{"compound": "LuPt2Al intermetallic", "space_group": "#225", "system": "on the lattice of ScPt2Al", "method": "PET-OMAD-S (machine-learned potential)", "elastic constant C11 [GPa]": 205.7, "elastic constant C12 [GPa]": 213.6, "elastic constant C44 [GPa]": 3.54}
{"compound": "N6OP4", "space_group": "#58", "method": "HSE", "calculated smallest direct gap [eV]": 6.360}
{"compound": "SbTeU", "space_group": "#139", "method": "GGA-PBEsol", "transverse speed of sound in a polycrystal [km/s]": 1.958, "elastic Debye temperature [K]": 217.8}
{"compound": "CsKRhF6", "space_group": "P3m1", "system": "+4.5% shear strain between [0001] and [1-100]", "method": "GGA-PBEsol", "net moment [μB/atom]": 0.11}
{"compound": "TiPtIn intermetallic", "space_group": "#189", "method": "r²SCAN", "density of states within about 0.2 eV of the Fermi level [states/eV per atom]": 0.383, "spin polarisation near the Fermi level [%]": 30.64, "largest spin moment on one atom [μB]": 0.318}
{"compound": "calcium hafnate (CaHfO3)", "space_group": "#148", "method": "DD-RSH-CAM", "calculated smallest direct gap [eV]": 8.218}
{"compound": "Cr3Au intermetallic", "space_group": "#65", "method": "RPA@r2SCAN", "remark": "not the ground state; doubtful", "energy of formation [eV/atom]": 0.26}
{"compound": "Pt5Pd3 intermetallic", "space_group": "#166", "method": "SevenNet-0 (machine-learned potential)", "volume [Å³/atom]": 15.6}
{"compound": "WPt5 intermetallic", "space_group": "#123", "system": "at 16 GPa", "method": "EAM (force field)", "volume [Å³/atom]": 14.6}
{"compound": "Fe3B2 (iron boride)", "space_group": "#127", "system": "at 3 GPa", "method": "r²SCAN", "density of states within about 0.2 eV of the Fermi level [states/eV per atom]": 0.415, "spin polarisation near the Fermi level [%]": -23.39, "largest spin moment on one atom [μB]": 2.558}
{"compound": "Fe4CoAl5 intermetallic", "space_group": "#123", "method": "DFT-LDA", "density of states within about 0.2 eV of the Fermi level [states/eV per atom]": 0.949, "spin polarisation near the Fermi level [%]": -50.90, "largest spin moment on one atom [μB]": 0.615}
{"compound": "Se", "space_group": "R-3m", "method": "rVV10", "volume [Å³/atom]": 26.8, "measured": "Se (P21/c): volume = 28.47 Å³/atom (173 K, diffraction)"}
{"compound": "Ti3C2 (titanium carbide)", "space_group": "#164", "method": "RPA@r2SCAN", "energy of formation [eV/atom]": -0.77}
{"compound": "Cu3NS4", "space_group": "I-42m", "method": "HSE", "energy of formation [eV/atom]": 0.22}
{"compound": "V2CoNi2Si4 (vanadium cobalt nickel silicide)", "space_group": "#156", "method": "PET-OMat-S (machine-learned potential)", "volume [Å³/atom]": 13.5}
{"compound": "Ni5CuIn2", "space_group": "R-3m", "method": "HSE", "density of states within about 0.2 eV of the Fermi level [states/eV per atom]": 0.441}
{"compound": "MnCu5As (manganese copper arsenide)", "space_group": "#123", "method": "GGA-PBEsol", "volume [Å³/atom]": 13.3}
{"compound": "SrMg2Ir4Si4 (strontium magnesium iridium silicide)", "space_group": "#121", "method": "r²SCAN", "lattice constant a [Å]": 6.992, "lattice constant c [Å]": 8.059, "density [g/cm³]": 8.575, "mean distance to the nearest neighbour [Å]": 2.463, "shortest distance from Mg to its first shell of neighbours [Å]": 2.829, "longest distance from Mg to its first shell of neighbours [Å]": 2.935}
{"compound": "CaCu2Se2 (calcium copper selenide)", "space_group": "#164", "system": "on the lattice of CaCu2S2", "method": "HSE", "calculated smallest direct gap [eV]": 2.318, "hole mass (harmonic mean over directions) [m_e]": 0.316}
{"compound": "Sr3TiFe2O9", "space_group": "P4/mmm", "system": "-0.8% uniaxial strain along [110]", "method": "r²SCAN", "mean transverse strain [%]": 0.199}
{"compound": "CLu3P", "space_group": "#63", "method": "GGA-PBEsol", "remark": "without LO-TO splitting", "top optical phonon [cm-1]": 482}
{"compound": "BaCuIO6", "space_group": "#162", "method": "SevenNet-l3i5 (machine-learned potential)", "energy of formation [eV/atom]": -0.71}
{"compound": "Mo2S2SeTe5W2", "space_group": "#8", "system": "+3% biaxial strain in the (001) plane", "method": "r2SCAN0", "calculated smallest direct gap [eV]": 2.087}
{"compound": "Ta7Co intermetallic", "space_group": "#139", "method": "r²SCAN", "density [g/cm³]": 16.06, "mean distance to the nearest neighbour [Å]": 2.789, "lattice constant a [Å]": 4.567, "lattice constant c [Å]": 13.15, "mean distance from the Co site to its 8 nearest neighbours [Å]": 2.779}